First-principles data

Within HSE06 hybrid DFT, ZrSnSe3 in Pnma is found to have a calculated bandgap energy of 1.2 eV. When it is measured, the band gap is 1.0 eV (orthorhombic needle-like phase, single crystal, 300 K, spectroscopic ellipsometry).

Cs3KAs2O5 in Cm was studied in HSE06 hybrid DFT, where its calculated bandgap energy equals 3.8 eV.

Within HSE06 hybrid DFT, SrLaMn2O6 in Imm2 is found to have a calculated bandgap energy of 0.0 eV.

Within HSE06 hybrid DFT, LaPd5InP2 in P4/mmm is found to have a calculated bandgap energy of 0.0 eV.

Ba2CeCu2S5 in C2/m was studied in HSE06 hybrid DFT, where its calculated bandgap energy equals 1.3 eV.

Within HSE06 hybrid DFT, Ba2PaAmO6 in R-3m is found to have a calculated bandgap energy of 3.1 eV.

Within HSE06 hybrid DFT, Sr2MgPd3As4 in P-4m2 is found to have a calculated bandgap energy of 0.0 eV.

Within HSE06 hybrid DFT, Cr2HfS4 in C2/m is found to have a calculated bandgap energy of 0.0 eV.

Within HSE06 hybrid DFT, C12H11Cl2HgNO3 in P-1 is found to have a calculated bandgap energy of 3.5 eV.

Ba2PbSi2O6(SO4) in Pnma was studied in r2SCAN meta-GGA, where its calculated bandgap energy equals 4.5 eV.

Within HSE06 hybrid DFT, BaZnTiSe4 in P4/nbm is found to have a calculated bandgap energy of 2.6 eV.

Within HSE06 hybrid DFT, Li3(TeO3)(OH) in P21/m is found to have a calculated bandgap energy of 5.0 eV.

Within HSE06 hybrid DFT, Na3NiCr3S8 in R-3m is found to have a calculated bandgap energy of 0.9 eV.

Within r2SCAN meta-GGA, Sc2Mg3In in Fmmm is found to have a calculated bandgap energy of 0.0 eV.

Within r2SCAN meta-GGA, TiMo2 in Fmmm is found to have a calculated bandgap energy of 0.0 eV.

C2H5KN3O4PS in P-1 was studied in r²SCAN+rVV10, where its calculated bandgap energy equals 4.2 eV.

Within r2SCAN meta-GGA, Co2RhIr2 in P-3m1 is found to have a calculated bandgap energy of 0.0 eV.

Within r²SCAN+rVV10, PdSn4Se3 in Pm is found to have a calculated bandgap energy of 0.0 eV.

Li2FeP2O7 in P2_1 was studied in HSE06 hybrid DFT, where its calculated bandgap energy equals 4.2 eV.

Ta2CP in P6_3/mmc was studied in r2SCAN meta-GGA, where its calculated bandgap energy equals 0.0 eV.

Within HSE06 hybrid DFT, NaTl2TiBr6 in P-1 is found to have a calculated bandgap energy of 2.4 eV.

Ti5Te6Se2 in C2/m was studied in HSE06 hybrid DFT, where its calculated bandgap energy equals 0.1 eV.

Ag3BiCd2O6 in C2/m was studied in HSE06 hybrid DFT, where its calculated bandgap energy equals 0.8 eV.

BaRuF6 in P-1 was studied in HSE06 hybrid DFT, where its calculated bandgap energy equals 2.4 eV.

NaTaCl6 in P21/c was studied in HSE06 hybrid DFT, where its calculated bandgap energy equals 4.1 eV.

PtRhSbO6 in P-31c was studied in HSE06 hybrid DFT, where its calculated bandgap energy equals 2.3 eV.

Within HSE06 hybrid DFT, lead tetragermanate in P321 is found to have a calculated bandgap energy of 5.1 eV.

Within r2SCAN meta-GGA, V13Al3 in Amm2 is found to have a calculated bandgap energy of 0.0 eV.

Within HSE06 hybrid DFT, Sr(NH3)2Br2 in C2/m is found to have a calculated bandgap energy of 5.7 eV.

Within HSE06 hybrid DFT, EuSc2O4 in Fd-3m is found to have a calculated bandgap energy of 1.7 eV.

Ba3Pd4Bi2 in C2/m was studied in HSE06 hybrid DFT, where its calculated bandgap energy equals 0.0 eV.

Within r²SCAN+U+rVV10, Na3MoBr7 in Cm is found to have a calculated bandgap energy of 1.0 eV.